Computed values

formula & space group & theory & volume [Å³ per atom] & experimental value \\
\hline
orthorhombic SrPbO$_3$ & Pnma & r²SCAN+D3 & 14.6 & volume = 14.54 Å³/atom (diffraction) \\
A15 Zr$_3$Au & - & revPBE+D3 & 19.9 & volume = 20.64 Å³/atom (diffraction) \\